First-principles data

Task: estimate the optB88-vdW result for ScInN2 (R-3m) (remark: without LO-TO splitting).
Answer: top zone-centre optical mode 566 cm-1

Q: What does PET-OMat-S (machine-learned potential) give for Pb4S2SeTe (Cmmm) (remark: without LO-TO splitting)?
A: The top zone-centre optical mode is 184 cm-1.

Task: estimate the MACE-MPA-0 (machine-learned potential) result for Ba3Ti2SnO9 (Cm) (remark: without LO-TO splitting).
Answer: top zone-centre optical mode 722 cm-1

Task: estimate the r2SCAN meta-GGA result for aluminum diboride (P6/mmm) (remark: without LO-TO splitting).
Answer: top zone-centre optical mode 1016 cm-1
Experimentally, it has a highest zone-centre phonon of 980 cm⁻¹ (hexagonal AlB2-type, Raman scattering).

Q: What does SevenNet-0 (machine-learned potential) give for In2TeP (R-3m) (remark: without LO-TO splitting)?
A: The top zone-centre optical mode is 119 cm-1.

Task: estimate the r2SCAN meta-GGA result for Ba2SrTi3O9 (Pmm2) (remark: without LO-TO splitting).
Answer: top zone-centre optical mode 750 cm-1

Q: What does DFT (PBEsol) give for GaAlP2 (R3m) (-2.4% biaxial strain in the (0001) plane) (remark: without LO-TO splitting)?
A: The top zone-centre optical mode is 462 cm-1.

Task: estimate the SevenNet-l3i5 (machine-learned potential) result for LaBiAl2O6 (R32) (remark: without LO-TO splitting).
Answer: top zone-centre optical mode 713 cm-1

Q: What does PBE+D3(BJ) give for GaBP2 (P3m1) (-1.6% biaxial strain in the (0001) plane) (remark: without LO-TO splitting)?
A: The top zone-centre optical mode is 718 cm-1.

Task: estimate the GFN1-xTB (tight binding) result for Ge3Sn (P3m1) (remark: without LO-TO splitting).
Answer: top zone-centre optical mode 242 cm-1

Q: What does DFT (PBE) give for Ge3C (P3m1) (remark: without LO-TO splitting)?
A: The top zone-centre optical mode is 712 cm-1.

Task: estimate the r2SCAN meta-GGA result for InCuAl2O4 (P-6m2) (on the lattice of InCuGa2O4) (remark: without LO-TO splitting).
Answer: top zone-centre optical mode 732 cm-1